DFT results

When L12 Fe3Ni is calculated with PW91, the magnetic moment is 1.46 μB per atom.
We ran DFT (PBE) on CrVTe4 [Imma] (at 2 GPa) and found that its magnetic moment is 0.63 μB per atom.
When TaMoIrCo5 [Amm2, orthorhombic] (+3% biaxial strain in the (001) plane, other dimensions held) is calculated with DFT (PBE), the magnetic moment is 0.30 μB per atom.
When cubic SrVO3 [Pm-3m, cubic] is calculated with DFT (PBE) (remark: doubtful), the magnetic moment is 0.06 μB per atom.
When VMoS2Se2 [P-6m2, hexagonal] (at 1.5 GPa) is calculated with DFT-LDA, the magnetic moment is 0.00 μB per atom.
We ran DFT (PBE) on CoNi2Cu [R3m, rhombohedral] (+2.4% uniaxial strain along [11-20]) and found that its magnetic moment is 0.68 μB per atom.
When Eu2SeTe [R-3m, rhombohedral] is calculated with DFT (PBEsol), the magnetic moment is 3.49 μB per atom.
We ran WC on NiCu [P-6m2, hexagonal] and found that its magnetic moment is 0.00 μB per atom.
We ran r2SCANh on Li2CoCl4 [Cmmm, orthorhombic] and found that its magnetic moment is 0.43 μB per atom. When Li2CoCl4 (Cmmm) is measured, the saturation moment per atom is 0.34 μB (powder, in a saturating field, 2.5 K, SQUID magnetisation at 70 kOe).
We ran PBE+D3(BJ) on ZrV2SSe5 [P3m1, trigonal] (-3.6% biaxial strain in the (0001) plane, other dimensions held) and found that its magnetic moment is 0.15 μB per atom.
We ran DFT (PBE) on an atomically thin sheet of CoPd5Br2 (on the lattice of CoPd5I2) and found that its magnetic moment is 0.52 μB per atom.
We ran DFT (PBE) on MnFePt [Fmm2, orthorhombic] (-3% uniaxial strain along [001]) and found that its magnetic moment is 0.00 μB per atom.
When W2TiVO8 [Immm, orthorhombic] (+2.4% biaxial strain in the (001) plane) is calculated with DFT (PBE) (remark: not the ground state; doubtful), the magnetic moment is 0.22 μB per atom.
We ran DFT (PBEsol) on CoAg [P-6m2, hexagonal] and found that its magnetic moment is 0.88 μB per atom.
We ran DFT (PBE) on Zr3Cr2Ga6 [Pmmn, orthorhombic] and found that its magnetic moment is 0.00 μB per atom.
When MoSn3S8 [R-3m, rhombohedral] (-3.6% biaxial strain in the (11-20) plane, other dimensions held) is calculated with rev-vdW-DF2 (remark: doubtful: differences from other cells or methods may come from unequal k-meshes, smearings or other settings), the magnetic moment is 0.10 μB per atom.